First-principles data

h-BN (P6₃/mmc) by G₀W₀@r2SCAN → theoretical minimum direct gap minus fundamental gap from G0W0 with spin-orbit coupling 0.48 eV
K₁₁Bi₅O₁₂ (Cm) by r2SCAN+rVV10 → ρ_calc 4.70 g/cm3, energy relative to competing phases 47 meV atom⁻¹, E_coh per atom 3.51 eV atom⁻¹
CaMgMn₂O₄ (Cmmm) by a symmetry test for piezoelectricity → maximum energy harvesting figure of merit e31,f²/ε 0.0 GPa, hydrostatic piezoelectric coefficient dh 0.0 pC/N, largest shear component of the piezoelectric tensor dij 0.0 pC/N, max. thickness-shear k² 0.0 %
TiCo4Be3 (P4/mmm), spin-orbit: if heavy by phonons alone in r2SCAN, at 300 K → intrinsic (phonon-limited) resistivity ρe-ph at T = 300 K (r²SCAN plus SOC correction, if any) 9.53 μΩ cm, electron λ_mfp (300 K, r2SCAN, any SOC correction applied) 13.2 nm
PtSe₂ (R3̄m) by HSE06+D3 → ε(0) 15.0
BS (P3̄m1) by HSE06+D3 → theoretical energy gap 2.83 eV; vs observed: BS (rhombohedral layered r-BS, R-3m): band gap 3.1 eV (powder, 300 K, UV-visible absorption spectroscopy)
Tl₂TiO₃ (Pnma), temperature: 300 by Boltzmann equation in r2SCAN+U → average κ_lat (r2SCAN+U, 300 K) 1.00 W/m-K, smallest principal value of the lattice thermal conductivity tensor at 300 K from the Boltzmann transport equation with r²SCAN+U 0.56 W/m-K, r2SCAN+U Boltzmann-transport phonon thermal conductivity anisotropy factor (highest/lowest direction) at T = 300 K 3.26, average phonon linewidth-to-frequency ratio at 300 K from the Boltzmann transport equation with r2SCAN+U 6.96 %, relative contribution of phonon coherences to the lattice thermal conductivity at 300 K (BTE, r2SCAN+U) 25.09 %
Ni₂ZnAl (Fm3̄m) by r2SCAN, with independent particles → extinction coefficient k of the film at 365 nm 1.41, real part of the film's complex refractive index at 365 nm 2.57
Pb₃Sn₂ (Cmcm) by GGA-PBEsol → enthalpy of formation 0.03 eV atom⁻¹
CuBe3AlO5 (P3m1), temperature: 300, grain: 20 by r2SCAN+U → phonon thermal conductivity κph in the direction where it is highest, from the Boltzmann equation with r2SCAN+U at 300 K 116.25 W/m-K, average κL at 300 K without isotope scattering (r2SCAN+U, phonon BTE) 91.53 W/m-K, r2SCAN+U BTE phonon MFP at 50% thermal conductivity accumulation at 300 K 52.9 nm, κph,a (300 K, r2SCAN+U BTE) 116.25 W/m-K, κ_lat,b (300 K, BTE, r²SCAN+U) 116.25 W/m-K, phonon thermal conductivity in the c direction at 300 K from the BTE with r2SCAN+U force constants 34.42 W/m-K
Na3CaFe2(PO4)3 (C2/c) by r2SCAN+U → largest local moment 3.44 μ_B, magnetization 0.00 T, energy of the lowest non-ferromagnetic order relative to the ferromagnetic state -2 meV per magnetic atom
LiScO₂ (Pnma), temperature: 300, grain: 20 by r2SCAN+rVV10 → lattice thermal conductivity along the most conductive direction at 300 K (BTE, r2SCAN) 6.58 W/m-K, directionally averaged lattice thermal conductivity κl at 300 K for a monoisotopic composition (Peierls–Boltzmann equation, r2SCAN) 5.26 W/m-K, four-phonon scattering fraction for heat-carrying modes at 300 K from the Boltzmann transport equation with r2SCAN 10.1 %, phonon mean free path at which the normalized cumulative κL reaches 0.5 (BTE with r2SCAN, T = 300 K) 9.8 nm, lattice thermal conductivity along the a axis at 300 K from the Boltzmann transport equation with r2SCAN 3.75 W/m-K, lattice thermal conductivity along the b axis at 300 K (BTE, r2SCAN) 6.58 W/m-K
Mg2HfRh2Ag (P4/mmm) by GGA-PBEsol → enthalpy of formation -0.60 eV atom⁻¹
Fe₂Co₇Si₃ (Immm) by r²SCAN → magnetization M 1.25 μB/atom
DyAlB4 (P6/mmm) by r²SCAN → cell volume per atom 10.1 Å³ per atom
MgSn₂F₆ (Pmn2₁) by rev-vdW-DF2 → enthalpy of formation -2.78 eV atom⁻¹
Bi₄Sn₃Te₄ (R3̄m) by r2SCAN+rVV10 → magnetization M 0.00 μB/atom
CuBe₂BS₄ (I4̄) by a fit to the RPA's screening (on r2SCAN's bands) → inverse screening radius 1.36 Å⁻¹
InV3O8 (P1) by r2SCAN+U → bulk modulus 139 GPa
NaAlCr₄O₈ (F4̄3m), temperature: 300 by r2SCAN+U (remark: without scattering by spins) → phonon thermal conductivity κph in the direction where it is highest, from the Boltzmann equation with r2SCAN+U at 300 K 24.75 W/m-K, average κL at 300 K without isotope scattering (r2SCAN+U, phonon BTE) 24.87 W/m-K, κph,a (300 K, r2SCAN+U BTE) 24.75 W/m-K, κ_lat,b (300 K, BTE, r²SCAN+U) 24.75 W/m-K, phonon thermal conductivity in the c direction at 300 K from the BTE with r2SCAN+U force constants 24.75 W/m-K
CaGdTiMoO6 (P21) by r2SCAN+U → bulk modulus 152 GPa
ZnGeO₃ ilmenite(0001) surface by r²SCAN → ionization potential 6.73 eV
PbSiF₆ (P1̄) by r2SCAN+rVV10 → enthalpy of formation -3.19 eV atom⁻¹
Ca₆Ti₃Ta₅N₁₄ (R3̄m) by r²SCAN → modulus of elasticity in shear 161 GPa, E 389 GPa